Task: estimate the DFT (PBEsol) result for chrysoberyl (BeAl2O4).
Answer: unit-cell edge length a 9.422 Å, unit-cell edge length b 5.486 Å and cell parameter along the c axis 4.433 Å
When it is measured, a = 9.415 Å (X-ray diffraction, on the paper's own axes).

Q: What does PBE+D3 give for FeGe2 (space group I4/mcm)?
A: The ΔE_f is -0.16 eV/atom.